Pd8Ga2Te (C2/m) | r2SCAN | ΔH_f: -0.45 eV atom⁻¹
CaAg2AlS4 (I-42m) | r2SCAN | ΔH_f: -1.03 eV atom⁻¹
Ca2MoO5 (C2) | r2SCAN | elastic constant C44: 15.7 GPa | elastic constant C55: 48.7 GPa | elastic constant C66: 36.6 GPa | elastic constant C15: -18.6 GPa | elastic constant C25: 8.6 GPa | elastic constant C35: -11.4 GPa
Cu3AsS4 (I-42m) | HSE06 | calculated energy gap: 0.73 eV; vs measured: band gap = 1.2 eV
Sc3Ni8Cu (R3m) | r2SCAN | ε_2^inter(0.5 eV): 100 | ε_2^inter(0.75 eV): 73 | ε_2^inter(1 eV): 41 | ε_2^inter(1.25 eV): 39 | ε_2^inter(1.5 eV): 36 | ε_2^inter(2 eV): 20
IrPdBi6 (R-3) | r2SCAN+rVV10 | 6p-projected electron count per Bi site in the occupied bands: 3.1 | mean energy of the filled bismuth 6p states measured from the Fermi level: -2.86 eV
Ti2TaIn (P4/mmm) | r2SCAN | D(E_F): 0.65 per eV per atom
VRuRhGa (F-43m) | r2SCAN | vanadium 3d density of states at the Fermi energy per eV per vanadium atom: 2.48 | ruthenium 4d density of states at the Fermi energy per eV per ruthenium atom: 0.41 | rhodium 4d density of states at the Fermi energy per eV per rhodium atom: 0.70 | gallium 4s density of states at the Fermi energy per eV per gallium atom: 0.043 | gallium 4p density of states at the Fermi energy per eV per gallium atom: 0.039
BaGaH5 (P21) | r2SCAN | density-of-states mass of conduction electrons: 1.2 m_e | conduction band effective density of states N_c at 300 K: 3.5e+19 per cm³ | spacing of the two lowest CBs: 0.53 eV | m_h*: 1.1 m_e | valence band DOS mass: 1.1 m_e | effective density of states in the valence band at 300 K: 2.7e+19 per cm³
MgMn6(PO4)6 (P1) | r2SCAN+U | density-of-states mass of conduction electrons: 7.4 m_e | conduction band effective density of states N_c at 300 K: 5e+20 per cm³ | energy offset of the next same-spin conduction band: 0.08 eV | valence band DOS mass: 18 m_e | effective density of states in the valence band at 300 K: 1.9e+21 per cm³ | valence-band separation E_v1 − E_v2 within the VBM spin channel: 0.01 eV
Sc3MgN (C2/m) | r2SCAN | net magnetization: 0.00 μ_B/atom
Ag3InGa9 (C2/m) | r2SCAN | ε_2^inter(0.5 eV): 187 | ε_2^inter(0.75 eV): 140 | ε_2^inter(1 eV): 103 | ε_2^inter(1.25 eV): 73 | ε_2^inter(1.5 eV): 49 | ε_2^inter(2 eV): 24